[DFT-LDA] ordered GeS0.5Se0.5, freestanding sheet, in-plane strain: +2.4%, biaxial: hole mass (harmonic mean over directions) = 0.500 m_e
[TPSS] PtMn3O (space group P-4m2) (remark: doubtful): density of states within about 0.4 eV of the Fermi level = 0.715 states/eV per atom, largest spin moment on one atom = 3.742 μB
[r2SCAN meta-GGA] Nb2YLaO8 (space group P2): mean electron effective mass = 1.88 electron masses
[HSE06 hybrid DFT] SnSi5 (space group P3m1), biaxially strained by +1.2% in the (0001) plane: calculated smallest direct gap = 0.964 eV
[DFT (PBEsol)] Mo4S3O5, freestanding sheet: calculated smallest direct gap = 1.748 eV
[PBEsol0] ordered Si0.5Ge0.5 (space group P-6m2): calculated smallest direct gap = 1.799 eV
[r2SCAN meta-GGA] MoWNbSi6 (space group Fmm2): longest distance from Nb to its first shell of neighbours = 2.648 Å
[mBJ] PZT 50/50 (space group P4/mmm) (remark: doubtful): mean electron effective mass = 0.92 electron masses
[rSCAN] Sn2HfSiO8 (space group Pmmm), biaxially strained by -1% in the (001) plane: calculated band gap = 2.44 eV
[SCAN] GeSiCSn (space group R3m) (remark: doubtful: it includes the strain energy of another functional's geometry): formation energy = 0.26 eV per atom
[DFT (PBEsol)] CdBaF2Cl2 (space group R-3m): formation energy = -2.12 eV per atom
[HSE06 hybrid DFT] ordered In0.5Ga0.5N (space group P3m1): calculated smallest direct gap = 1.089 eV [measured: In0.5Ga0.5N (alloy, wurtzite, P63mc): band gap = 1.75 eV (film, 295 K, optical absorption)]